DFT results

Task: estimate the GGA-PBE result for CsScMo2O8 [P-3m1].
Answer: atomic volume 21 A^3/atom

In the lab, ScP (Fm-3m) shows a volume of 18.74 Å³/atom (diffraction).
Q: What does PET-MAD-S 1.6 (machine-learned potential) give for rock-salt ScP [Fm-3m]?
A: The atomic volume is 19 A^3/atom.

Task: estimate the DFT-LDA result for Y4P2Te3 [P-6m2].
Answer: atomic volume 28 A^3/atom

Measurements on Sb (Pm-3m) find a volume of 31.55 Å³/atom (diffraction).
Task: estimate the PET-OMat-S (machine-learned potential) result for simple cubic Sb.
Answer: atomic volume 30 A^3/atom

Q: What does r2SCAN+D3(BJ) give for TiMoS4 [P-6m2]?
A: The atomic volume is 18 A^3/atom.

When RuAs2 (Pnnm) is measured, the volume is 16.61 Å³/atom (diffraction).
Task: estimate the RPBE result for löllingite-type RuAs2.
Answer: atomic volume 17 A^3/atom

Task: estimate the CHGNet 0.3.0+D3(BJ) (machine-learned potential) result for Ba2TiSnO6 [P4/mmm] (+0.5% biaxial strain in the (001) plane).
Answer: atomic volume 14 A^3/atom

Q: What does GGA-PBEsol give for VZrC2 [P4/mmm]?
A: The atomic volume is 11 A^3/atom.

In the lab, Bi (R-3m) shows a volume of 35.38 Å³/atom (diffraction).
Task: estimate the PBE+D4 result for simple cubic Bi.
Answer: atomic volume 34 A^3/atom

Q: What does RPBE give for ordered GaAs0.75Sb0.25 [Pmm2]?
A: The atomic volume is 27 A^3/atom.

Task: estimate the GGA-PBE result for ordered Ge2.5Si0.5N4 [I-4] (under biaxial strain of -1.5% in the (001) plane).
Answer: atomic volume 11 A^3/atom

Q: What does GGA-PBE give for Sn2FeH6 [Fm-3m]?
A: The atomic volume is 10 A^3/atom.

Task: estimate the SevenNet-0 (machine-learned potential) result for Ga7P5As2 [R3m] (+3% biaxial strain in the (10-10) plane).
Answer: atomic volume 22 A^3/atom

Q: What does PBE+U give for PrVO4 [I41/amd]?
A: The atomic volume is 15 A^3/atom.

When Ta (Im-3m) is measured, the volume is 18.01 Å³/atom (diffraction).
Task: estimate the PET-MAD-S 1.6 (machine-learned potential) result for body-centered cubic Ta.
Answer: atomic volume 18 A^3/atom

Task: estimate the GGA-PBEsol result for Li2NiAlO4 [C2/m].
Answer: atomic volume 8 A^3/atom

In experiments on GeTe (Fm-3m), the volume is 27.16 Å³/atom (diffraction).
Task: estimate the GGA-PBE result for cubic GeTe [Fm-3m].
Answer: atomic volume 27 A^3/atom

Experiment gives Au (Fm-3m) a volume of 16.96 Å³/atom (diffraction).
Q: What does RPBE give for Au [Fm-3m]?
A: The atomic volume is 18 A^3/atom.

Experiment gives Sn (I41/amd) a volume of 27.05 Å³/atom (diffraction).
Q: What does r2SCAN+D3(BJ) give for Sn [P63/mmc]?
A: The atomic volume is 35 A^3/atom.

Q: What does DFT-LDA give for Zr2Ti3N5 [C2/m]?
A: The atomic volume is 10 A^3/atom.

In experiments on V3Si (Pm-3n), the volume is 13.15 Å³/atom (diffraction).
Q: What does SevenNet-0 (machine-learned potential) give for A15 V3Si [Pm-3n]?
A: The atomic volume is 13 A^3/atom.

Q: What does r2SCAN meta-GGA give for TiV2NbSi8 [Pmm2]?
A: The atomic volume is 14 A^3/atom.

Task: estimate the PBE+U result for MgGdCu5 [Pnma].
Answer: atomic volume 16 A^3/atom

Q: What does SevenNet-l3i5 (machine-learned potential) give for ordered Al0.75Ga0.25As [P-43m] (under biaxial strain of +3% in the (111) plane)?
A: The atomic volume is 25 A^3/atom.